First-principles data

Crystal	Symmetry	Case	Functional	Remark	Result	measured
CoSbAsO₆	#163	-	r2SCAN+U and HSE06	-	εs 10.6	-
LuCsS₂	#166	at a temperature of 600 K	r2SCAN+rVV10	-	phonon thermal conductivity in the a direction inside one 100 nm grain 1.8 W/(m K); lattice thermal conductivity along the b axis within a single 100 nm grain 1.8 W/(m K); κL ∥ c (within one 100 nm grain) 1.1 W/(m K)	-
MgHgS2	P-4m2	electrons	HSE06 + SOC	-	Seebeck coefficient (1e+18 cm⁻³ doping, 300 K) -285 μV/K; Seebeck coefficient (1e+19 cm⁻³ doping, 300 K) -115 μV/K; Seebeck coefficient (1e+20 cm⁻³ doping, 300 K) -31 μV/K	-
Rh₂BaP₂	#139	-	r2SCAN meta-GGA	-	mean onsite force constant of the barium atoms 52 N/m; mean onsite force constant of the rhodium atoms 212 N/m; mean onsite force constant of the phosphorus atoms 151 N/m	-
Zn4MnS5	P3m1	at 600 K	r2SCAN meta-GGA	-	a-axis lattice thermal conductivity 8.6 W/(m K); lattice thermal conductivity along the b axis 8.6 W/(m K); lattice thermal conductivity along the c axis 6.1 W/(m K)	-
SnLa₂O₂S₃	#62	-	r2SCAN meta-GGA	-	√⟨u²⟩ per Cartesian component for La at 298 K 0.078 angstrom; √⟨u²⟩ per Cartesian component for Sn at 298 K 0.094 angstrom; √⟨u²⟩ per Cartesian component for O at 298 K 0.086 angstrom; √⟨u²⟩ per Cartesian component for S at 298 K 0.118 angstrom	-
Na₂CN₂	#12	holes	r2SCAN + SOC	-	Seebeck coefficient (1e+18 cm⁻³ doping, 900 K) 895 μV/K; Seebeck coefficient (1e+19 cm⁻³ doping, 900 K) 697 μV/K; Seebeck coefficient (1e+20 cm⁻³ doping, 900 K) 498 μV/K; Seebeck coefficient (1e+21 cm⁻³ doping, 900 K) 302 μV/K	-
Ta2O5	C2/m	holes	HSE06 + SOC	-	Seebeck coefficient (1e+18 cm⁻³ doping, 300 K) 662 μV/K; Seebeck coefficient (1e+19 cm⁻³ doping, 300 K) 463 μV/K; Seebeck coefficient (1e+20 cm⁻³ doping, 300 K) 266 μV/K; Seebeck coefficient (1e+21 cm⁻³ doping, 300 K) 96 μV/K	-
Zn₂GeSiAs₄	#121	-	r2SCAN + SOC	The undoped crystal's own electrons and holes change the coefficient by 10 μV/K or more up to 10¹⁹ per cm³ at 300 K, up to 10²⁰ at 600 K and up to 10²⁰ at 900 K, and the second set's often at heavier doping and lower temperature too. Those values, of which some even have their sign reversed, hang on the overlap, and on giving electrons and holes the same relaxation time. r2SCAN can close a real gap. HSE06 gives these bands a gap of 0.35 eV	intrinsic carrier conc. (T = 300 K) 4.1e+18 per cm³; intrinsic carrier conc. (T = 600 K) 1.4e+19 per cm³; intrinsic carrier conc. (T = 900 K) 3.2e+19 per cm³	-
M-YTaO4	C2/c	-	r2SCAN meta-GGA	-	a-axis CTE at room temperature 17.2 ppm/K; b-axis CTE at room temperature 9.6 ppm/K; linear thermal expansion coefficient along the c axis at room temperature 8.3 ppm/K	linear thermal expansion coefficient = 10 10⁻⁶/K (polycrystal, 298 to 1673 K, push-rod dilatometry)
HgMgSeS	#160	-	r2SCAN+rVV10	-	mean phonon frequency ⟨ω⟩ for Mg atoms 241 cm-1; mean phonon frequency ⟨ω⟩ for Hg atoms 60 cm-1; mean phonon frequency ⟨ω⟩ for Se atoms 148 cm-1; mean phonon frequency ⟨ω⟩ for S atoms 226 cm-1	-
Sr6Sc2Al4O15	C2	-	r2SCAN meta-GGA	signs depend on the cell's orientation	electro-optic coefficient r32 -0.12 pm/V; electro-optic coefficient r43 -0.03 pm/V	-
Ba3Fe2O6	I4/mmm	at 600 K	r2SCAN+U	-	lattice thermal conductivity 2.7 W/(m K); isotope-pure lattice thermal conductivity (LTC) 2.7 W/(m K); lattice thermal conductivity κL for 100 nm grains 2.2 W/(m K); phonon thermal diffusivity 1.1 mm²/s; volumetric specific heat at constant volume 2.54 MJ/(m³ K); heat-capacity-weighted relative anharmonic linewidth (% of phonon frequency) 7.1	-
Ti₂Cu₂La₂Ba₂O₁₁	#123	-	r2SCAN meta-GGA	-	net magnetic moment μ 0.00 μ_B/atom	-
BiSbSe₃	#62	at a temperature of 300 K	r2SCAN+rVV10	-	median heat-carrier speed in the least thermally conductive direction 0.73 km/s; median τ of heat-carrying phonons along the direction of lowest κ 17 ps	-
AuMgLaP₂	#156	-	r2SCAN meta-GGA	-	r.m.s. amplitude of thermal vibration of La along the c-axis at T = 298 K 0.084 angstrom; La RMS displacement ⊥ c at 298 K 0.077 angstrom; r.m.s. amplitude of thermal vibration of Mg along the c-axis at T = 298 K 0.089 angstrom; Mg RMS displacement ⊥ c at 298 K 0.102 angstrom; r.m.s. amplitude of thermal vibration of Au along the c-axis at T = 298 K 0.140 angstrom; Au RMS displacement ⊥ c at 298 K 0.117 angstrom	-